Simulation summary

Task: estimate the DFT-LDA result for Cd$_{\mathrm{Ga}}$ (site 2 of 2) in AlGa$_2$In$_2$Sb$_5$ (space group C2) (1-in-6 replacement) (remark: doubtful: it includes the strain energy of another functional's geometry).
Answer: substitutional energy 0.57 eV

Q: What does GGA-PBE give for the (0001) surface of β-Ge3N4 (space group P63/m) (4.7 Å film)?
A: The average nearest-neighbor distance is 1.816 Å, the extent of the slab's atomic coordinates along the surface normal is 3.855 Å and the closest atom–atom distance is 1.762 Å.

Task: estimate the GGA-PBE result for Co$_2$FeNi (space group P4/mmm) (remark: doubtful: it includes the strain energy of another functional's geometry).
Answer: E$_{form}$ -0.02 eV/atom

Task: estimate the r2SCAN+rVV10 result for manganese thiochromite (space group I4$_1$/amd).
Answer: highest spin moment of any atom 4.257 μB
When MnCr2S4 (Fd-3m) is measured, the ordered moment is 4.7 μB (powder, for Mn, 4.2 K, neutron diffraction).

Task: estimate the DFT-LDA result for TiBr3 (space group R-3).
Answer: calculated bandgap energy 0.00 eV

Task: estimate the r2SCAN meta-GGA result for N$_{\mathrm{O}}$ in AlLa$_2$O$_6$Y (space group R$\bar{3}$) (16.7% N-doped).
Answer: total spin moment m$_s$ of the cell 1 μB and highest spin moment of any atom 0.559 μB

Task: estimate the GGA-PBE result for a neutral In-on-Se antisite in a sheet of In2SeS (36-atom cell) (remark: doubtful).
Answer: total spin moment m$_s$ of the cell 0.499 μB and highest spin moment of any atom 0.034 μB

Task: estimate the GGA-PBE result for a slab model of the (100) surface of nickel monosilicide (roughly 8 Å in thickness, outermost Si sites occupied by Al).
Answer: density of states N(E) averaged over approximately E$_F$ ± 0.2 eV 0.573 states/eV per atom

Q: What does RPBE give for C$_{\mathrm{N}}$ (site 5 of 6) in Al$_5$N$_6$Sc (space group Cm) (1-in-18 replacement) (remark: doubtful: it includes the strain energy of another functional's geometry)?
A: The substitutional energy is 4.26 eV.

Task: estimate the GGA-PBE result for AuCu$_2$Sn(100) (space group Ama2) (slab thickness = 8.7 Å) (remark: doubtful: it includes the strain energy of another functional's geometry).
Answer: surface energy σ 0.66 J/m²

Q: What does WC give for B$_{\mathrm{C}}$ (site 2 of 3) in moissanite-6H (silicon carbide) (1-in-24 replacement)?
A: The calculated largest spacing between adjacent energy levels near the Fermi level is 1.335 eV and the calculated energy gap between occupied and unoccupied states is 0.000 eV.
Experiment gives undoped SiC (6-layer polytype, P63mc) a band gap of 3.02 eV (an indirect gap, less the exciton's binding energy, at 4.2 K, by photoluminescence).

Task: estimate the r2SCAN+D3(BJ) result for neutral V$_{\mathrm{Ti}}$ in Si$_2$TaTi (space group P$\bar{6}$m2) (36-site supercell).
Answer: density of states N(E) averaged over approximately E$_F$ ± 0.4 eV 0.540 states/eV per atom

Task: estimate the PBE+D3(BJ) result for a sheet of PdTa2S3Se3 (space group Cm) (1 layer).
Answer: E$_{form}$ -0.71 eV/atom

Task: estimate the TPSS result for anatase-type zirconium dioxide(001) (space group I4$_1$/amd) (slab thickness = 16.2 Å) (remark: doubtful: it includes the strain energy of another functional's geometry).
Answer: surface energy σ 1.12 J/m²
In the lab, ZrO2 (monoclinic, P21/c) shows a mean surface energy of 1.9 J/m² (surface enthalpy, derived from calorimetric data).

Q: What does SCAN give for mercury indium sulfide thiospinel?
A: The harmonic average of the effective mass of holes over crystal directions is 0.860 mₑ.

Q: What does RPBE give for quartz-type germania(0001) (slab thickness = 7.7 Å)?
A: The electron affinity (EA) is 5.64 eV.

Task: estimate the GGA-PBEsol result for neutral Pt$_{\mathrm{Au}}$ in AuPt$_3$ (space group C2/c) (32-site supercell).
Answer: density of states N(E) averaged over approximately E$_F$ ± 0.4 eV 1.186 states/eV per atom

Task: estimate the r2SCAN meta-GGA result for a neutral Co-on-Mo antisite in TaMoCo4 (space group F-43m) (24-atom cell).
Answer: density of states N(E) averaged over approximately E$_F$ ± 0.4 eV 1.077 states/eV per atom, spin polarization near E$_F$ -30.44 %, total spin moment m$_s$ of the cell 27.6 μB and highest spin moment of any atom 1.691 μB

Task: estimate the HSE06 hybrid DFT result for neutral Vac$_{\mathrm{O}}$ in trisodium vanadate (space group I$\bar{4}$2m) (32-atom supercell at +2.4% (001) epitaxial strain).
Answer: calculated largest spacing between adjacent energy levels near the Fermi level 2.761 eV and calculated energy gap between occupied and unoccupied states 2.726 eV

Task: estimate the GGA-PBE result for the (110) surface of Cs2SnBr2I4 (space group Imm2) (6.9 Å film).
Answer: IP 5.81 eV

Task: estimate the SevenNet-l3i5 (machine-learned potential) result for neutral Ni$_{\mathrm{Al}}$ (next to 6 Al and 4 Ni) in Al$_{10}$Ni$_3$Rh$_2$ (space group P4/mmm) (30-atom simulation cell, with respect to the elemental phases).
Answer: formation energy E$_f$ 0.34 eV

Task: estimate the GGA-PBEsol result for the (110) surface of zinc-blende AlP (space group F-43m) (17.5 Å film).
Answer: calculated bandgap energy 1.08 eV
In the lab, bulk AlP (zincblende, F-43m) shows a band gap of 2.45 eV (298 K, indirect).

Q: What does rev-vdW-DF2 give for I$_{\mathrm{S}}$ in Pd$_2$SSe$_3$ (space group P2$_1$) (1-in-4 replacement)?
A: The length of lattice vector a is 5.948 Å, the lattice parameter b is 5.865 Å, the c-axis lattice parameter is 7.195 Å, the ⟨d$_{NN}$⟩ (dopant site, 3-fold coordination) is 2.732 Å and the change in cell volume per atom is 2.080 %.

Task: estimate the SCAN result for Sb$_{\mathrm{S}}$ in sulvanite-type copper tantalum sulfide (1-in-16 replacement) (remark: doubtful: the moment doesn't fit the electron count, so bands are partly filled on this k-mesh).
Answer: total spin moment m$_s$ of the cell 0.550 μB and highest spin moment of any atom 0.065 μB